Simulation summary

Within r²SCAN, BaZnCO3F2 (P6_3/m) (remark: without LO-TO splitting) is found to have a highest zone-center phonon of 1460 cm-1.
K4SiGeAs4 (I222) was studied in GGA-PBEsol, where its lowest optical phonon at the zone centre (negative if imaginary) equals 62.32 cm⁻¹.
Co2B (I4/mcm) (-0.8% biaxial strain in the (001) plane) was studied in optB88-vdW, where its magnetic moment equals 0.61 μB/atom. In experiments on unstrained Co2B (Al2Cu type, I4/mcm), the saturation moment per atom is 0.507 μB (bulk magnetic measurements).
Within LDA, NiZnSi (P4_2/mmc) is found to have a volume of 13.4 Å³/atom.
LiInO2 (R-3m) was studied in r²SCAN+rVV10, where its volume equals 10.8 Å³/atom.
Within optB88-vdW, MgZn7SSe7 (P3m1) (remark: doubtful: it includes the strain energy of another functional's geometry) is found to have a formation energy of -0.81 eV/atom.
Within MACE-MPA-0 (machine-learned potential), Sr6SnSiO2 (Fm-3m) (remark: doubtful: the cell and its end members may not have kept one structure) is found to have an energy of mixing from Sr3SnO and Sr3SiO in the Pm-3m structure of 2.888 meV/atom.
Ca2Co2CSi (C2/m) was studied in PET-OMat-S (machine-learned potential), where its volume equals 17.3 Å³/atom.
Within OFR2, Cs2KMoCl6 (Fm-3m) is found to have a magnetic moment of 0.30 μB/atom.
Within r²SCAN+D3(BJ), NiO2 (P6_3mc) (-1.5% biaxial strain in the (0001) plane) is found to have a volume of 9.6 Å³/atom.
Within GFN1-xTB (tight binding), 2H-WS2 (P6_3/mmc) (at 4 GPa) is found to have a volume of 16.2 Å³/atom. In the lab, WS2 (P63/mmc) at ambient pressure shows a volume of 17.68 Å³/atom (diffraction).
Within GGA-PBEsol, BaNbNiAs2 (I-4m2) is found to have a bulk modulus of 75 GPa.
Within PET-MAD-S 1.6 (machine-learned potential), W2IrPt (P4/mmm) is found to have a formation energy of -0.24 eV/atom.
Within HSE06+D3(BJ), Bi3InS6 (R3m) (+3% biaxial strain in the (0001) plane) is found to have a calculated band gap of 1.06 eV.
Cd2HfO4 (Cmmm) was studied in GGA-PBEsol, where its highest zone-centre vibration of the computed cell equals 678.5 cm⁻¹.
Pd5ZnAs (P4/mmm) (on the lattice of Pd5ZnP) was studied in r²SCAN, where its lowest optical phonon at the zone centre (negative if imaginary) equals 93.13 cm⁻¹.
K2ThCu2S4 (C2/m) (at 6 GPa) was studied in r²SCAN, where its lowest optical phonon at the zone centre (negative if imaginary) equals 84.78 cm⁻¹.
Ga3AlN2P2 (Cm) was studied in HSE, where its volume equals 15.2 Å³/atom.
PdS6F2 (C2/m) was studied in HLE16, where its calculated smallest direct gap equals 1.217 eV.
Within HSE, VWCN (Amm2) is found to have a volume of 9.4 Å³/atom.
Within r²SCAN, Ti3TaNb2W3Al3 (Imm2) (-1% biaxial strain in the (001) plane) is found to have a lowest optical phonon at the zone centre (negative if imaginary) of 93.18 cm⁻¹.
Within HSE06+D3, N (P6_3/mmc) (at 0.5 GPa) is found to have a lattice constant a of 3.542 Å, a density of 1.180 g/cm³ and a mean distance to the nearest neighbour of 1.102 Å. Experiment gives N2 (β, hexagonal, P63/mmc) at ambient pressure a = 4.047, c = 6.683 Å and a density of 0.995 g/cm³ (X-ray).
La2AuSi (Amm2) was studied in SevenNet-0 (machine-learned potential) (remark: without LO-TO splitting), where its highest zone-center phonon equals 194 cm-1.
Within r²SCAN, Sc2InN3 (P-3m1) (+1% uniaxial strain along [0001]) is found to have a volume of 11.9 Å³/atom.